Crystal & Space group & System & Theory & Remark & Result & expt. \\
\hline
ZnScAlSSe3 & P1 & - & DFT (r2SCAN) & - & average electron effective mass 0.83 m_e & - \\
In4GaPSb4 & R3m & - & DFT (LDA) & - & DOS near E_F (about ±0.2 eV) 0.046 states/eV per atom & - \\
B2AlP2As & I-4m2 & - & DFT (PBEsol) & doubtful & mean clamped-ion dielectric constant 10.44; isotropically averaged refractive index n(λ → ∞) 3.230 & - \\
ScCo3B2 & P6/mmm & - & WC & - & DOS near E_F (about ±0.2 eV) 0.508 states/eV per atom & - \\
Zn2SiO4 & I-42m & - & DFT (PBEsol) & - & volume 12.3 Å3/atom & Zn2SiO4 (R-3): volume = 12.52 Å³/atom (diffraction) \\
Mg6IrRh2Cu3 & C2/m & pressure: 6 GPa & r2SCAN+SOC & - & DOS near E_F (about ±0.4 eV) 0.308 states/eV per atom & - \\
MoPd4 & I4/m & biaxially strained by +3% in the (001) plane & DFT (r2SCAN) & - & ε_⊥ (normal to the (001) plane) -3.772 % & - \\
CsAlSi & P-6m2 & - & DFT (PBEsol) & - & volume 31.5 Å3/atom & - \\
InAl2B2N5 & Imm2 & +3% uniaxial strain along [001], other dimensions held & MACE-MPA-0+D3(BJ) (machine-learned potential) & without LO-TO splitting & top zone-centre optical mode 869 cm-1 & - \\
IrCo & Fddd & - & r2SCAN+rVV10 & - & DOS near E_F (about ±0.4 eV) 1.105 states/eV per atom; spin polarization near E_F -22.77 %; maximum local spin moment 1.788 μ_B & - \\
Zr3CuAl3Sn2 & P-62m & - & DFT (r2SCAN) & doubtful: the average over energy may be far from the value at the Fermi level itself, and can even change the other way & DOS near E_F (about ±0.2 eV) 0.214 states/eV per atom & - \\
CaRhO6Br & P312 & - & DFT (r2SCAN) & doubtful & average electron effective mass 1.76 m_e & - \\
ZnGa2Se3Te & P1 & - & DFT (LDA) & - & average electron effective mass 0.12 m_e & - \\
TiPtNi2 & P4/mmm & - & LAK & - & E_form -0.61 eV/atom & - \\
TiMo3S6Te2 & P3m1 & biaxially strained by +1.5% in the (0001) plane & DFT (LDA) & - & volume 19.3 Å3/atom & - \\
RuRh2Ag & P4/mmm & - & SCAN & - & E_form 0.13 eV/atom & - \\
MgCdF4 & I41md & - & DFT (r2SCAN) & - & average electron effective mass 0.52 m_e & - \\
palmierite-type Sr3V2O8 & - & - & hybrid DFT (HSE06) & - & calculated energy gap 5.29 eV & band gap = 3.45 eV (powder, 295 K, UV-visible diffuse reflectance) \\
RbSnSb & R3m & - & DFT (PBEsol) & doubtful: the gap is so narrow that the bands may be inverted & average electron effective mass 0.07 m_e & - \\
TaVFe4Ga2 & I4/mmm & - & MACE-MPA-0 (machine-learned potential) & - & Hill-averaged shear modulus G_H 89.17 GPa; E_VRH 232.2 GPa; elastic constant C11 318.9 GPa; elastic constant C12 132.6 GPa; elastic constant C13 162.0 GPa; elastic constant C33 226.7 GPa & - \\
YZnNiGe2 & F222 & - & HSE03 & - & calculated energy gap 0.00 eV & - \\
ilmenite CdSnO3 & - & - & r2SCAN+D3(BJ)-ATM & - & E_form -1.68 eV/atom & - \\
SiGe4C & P3m1 & - & DFT (PBEsol) & - & DOS near E_F (about ±0.2 eV) 0.099 states/eV per atom & - \\
BaWF6 & Fm-3m & - & DFT (PBEsol) & - & lowest zone-center optical phonon frequency (negative if imaginary) 32.05 cm-1 & - \\